Simulation summary

As measured, unstrained Cu2ZnSnS4 (I-4) has a volume of 20.02 Å³/atom (293 K, diffraction). When stannite CZTS (+1.5% [100] uniaxial strain) is calculated with LDA, the volume per atom is 18.9 A^3/atom.

When AsGa2N (R3m) (external pressure of 12 GPa) is calculated with LDA, the volume per atom is 14.9 A^3/atom.

When C4HfNbW2 (Cmmm) is calculated with r²SCAN, the volume per atom is 11.0 A^3/atom.

When Au3KNa2PSb (R3m) (+0.8% (0001) biaxial strain) is calculated with r²SCAN, the volume per atom is 25.2 A^3/atom.

We ran GGA-PBEsol on Lu2S7Zr2 (Fd-3m) and found that its volume per atom is 22.3 A^3/atom.

When PdInBi (P63mc) is calculated with PET-OMat-S (machine-learned potential), the volume per atom is 25.3 A^3/atom.

We ran HSE on AcCuF6 (C2/m) (external pressure of 2.5 GPa) and found that its volume per atom is 12.4 A^3/atom.

When Pb2SSe2Sn (P-3m1) is calculated with vdW-DF2, the volume per atom is 31.5 A^3/atom.